Computed values

Compound; Symmetry; System; Theory; Remark; Result; experiment
Ga2AlP3; P3m1; on the lattice of Ga2AlAs3; GW (G0W0@PBE); -; theoretical bandgap energy 1.50 eV; -
layered perovskite potassium tetrafluoronickelate(II); -; -; PBEsol; not the ground state; enthalpy of formation -2.34 eV per atom; -
In3GaN3As; Amm2; +1.5% shear strain between [001] and [100]; revPBE+D3(BJ); -; "E_strain 0.614 meV/atom; shear stress 0.756 GPa"; -
wurtzite HgTe; P63mc; on the lattice of CdTe; MACE-MPA-0 (machine-learned potential); without LO-TO splitting; highest-frequency Γ mode without LO–TO splitting 122 cm^-1; HgTe (zinc blende, F-43m): highest zone-centre phonon = 116 cm⁻¹ (film, 1.5 K, resonant Raman scattering)
CsBa2PI2; P-6m2; +2.25% shear strain between [0001] and [11-20]; B3LYP; -; theoretical smallest valence-to-conduction band gap at the same k-point 2.389 eV; -
ordered Ga0.5In0.5N; C2/m; -; GLLB-SC; -; theoretical smallest valence-to-conduction band gap at the same k-point 1.366 eV; Ga0.5In0.5N (alloy, wurtzite, P63mc): band gap = 1.75 eV (film, 295 K, optical absorption)
CoPt3Al2; Pmma; -; PBE; -; enthalpy of formation -0.74 eV per atom; -
Ga5AlP6; P3m1; -0.5% uniaxial strain along [1-100]; PBEsol; -; hole effective mass (harmonic mean over directions) 0.261 m₀; -